Ag3 Zn1 (space group P6₃/mmc)
functional: r2SCAN
ρ(300 K): 5 μΩ·cm

Au1 B2 Zr2 (space group Cmmm)
functional: PBEsol
ρ(300 K): 23 μΩ·cm

Cd1 La1 Y4 (space group P4/mmm)
functional: r2SCAN
remark: doubtful
ρ(300 K): 141 μΩ·cm

Y2InAl (space group Amm2)
functional: r2SCAN
ρ(300 K): 51 μΩ·cm

Ni1 Ru1 Si2 Sr1 (space group I4̄m2)
functional: r2SCAN
ρ(300 K): 21 μΩ·cm

Ni2 Zn3 Zr1 (space group P6/mmm)
functional: r2SCAN
ρ(300 K): 31 μΩ·cm

Ir1 V1 Zr1 (space group Imma)
functional: r2SCAN
ρ(300 K): 30 μΩ·cm

Zr3B4 (space group Immm)
functional: PBEsol
ρ(300 K): 17 μΩ·cm

La1 Se1 Sn1 Y1 (space group R3m)
functional: r2SCAN
remark: doubtful
ρ(300 K): 52 μΩ·cm

Mg1 Pd2 Sr1 Zn1 (space group I4̄m2)
functional: PBEsol
ρ(300 K): 9 μΩ·cm

Ir2 Pd1 Si2 (space group P4/mbm)
functional: PBEsol
ρ(300 K): 21 μΩ·cm

B2 Co1 La1 Ni1 (space group I4̄m2)
functional: PBEsol
ρ(300 K): 16 μΩ·cm

C1 Hf1 N1 Zr1 (space group I4₁md)
functional: r2SCAN
ρ(300 K): 13 μΩ·cm

Al3 Ta1 Ti2 (space group Cmmm)
functional: r2SCAN
ρ(300 K): 18 μΩ·cm

Ti1 W3 (space group P2/m)
functional: r2SCAN
ρ(300 K): 13 μΩ·cm

Al1 In1 La1 Sn1 (space group Pmmm)
functional: PBEsol
ρ(300 K): 16 μΩ·cm

Cu3Au-type Cu₃Pt
functional: PBEsol
ρ(300 K): 3 μΩ·cm
expt.: resistivity 2.7 μΩ cm (ordered L1_2, 298 K, phonon part only, residual resistivity subtracted)

Al2 Cu1 Ta1 (space group P4/mmm)
functional: PBEsol
ρ(300 K): 8 μΩ·cm

Nb1 Pt2 (space group Immm)
functional: r2SCAN
ρ(300 K): 12 μΩ·cm

Al4 Cu1 La2 Pd1 (space group Amm2)
functional: PBEsol
ρ(300 K): 37 μΩ·cm

C1 Hf1 Ti2 (space group P6₃/mmc), constrained to the Ti₂AlC lattice
functional: r2SCAN
ρ(300 K): 33 μΩ·cm

O2 Ru1 (space group P4₂/mnm)
functional: r2SCAN
ρ(300 K): 32 μΩ·cm
expt.: resistivity 35 μΩ cm (rutile, single crystal, 295 K)

N1 W1 (space group Cm)
functional: r2SCAN
ρ(300 K): 26 μΩ·cm

Ag3Al (space group Cmmm)
functional: r2SCAN
ρ(300 K): 6 μΩ·cm
expt.: Ag3Al (P4332): resistivity 36.4 μΩ cm (298 K)

Ag4 Ba1 Mg2 (space group I4/mmm)
functional: PBEsol
ρ(300 K): 16 μΩ·cm

ScZr4NbSi4 (space group P4/m)
functional: PBEsol
ρ(300 K): 48 μΩ·cm

Hf1 Pt1 Zn4 (space group P6/mmm)
functional: r2SCAN
ρ(300 K): 17 μΩ·cm

HfVW (space group P3m1), on the lattice of TiVW
functional: r2SCAN
ρ(300 K): 26 μΩ·cm

MgLaPd2Al (space group I-4m2)
functional: r2SCAN
ρ(300 K): 22 μΩ·cm

Ir1 Ni3 (space group Pm3̄m)
functional: PBEsol
ρ(300 K): 7 μΩ·cm

AlB2-type BaGa₂
functional: r2SCAN
ρ(300 K): 87 μΩ·cm

Cu5 Ir1 Ti2 (space group C222)
functional: r2SCAN
ρ(300 K): 34 μΩ·cm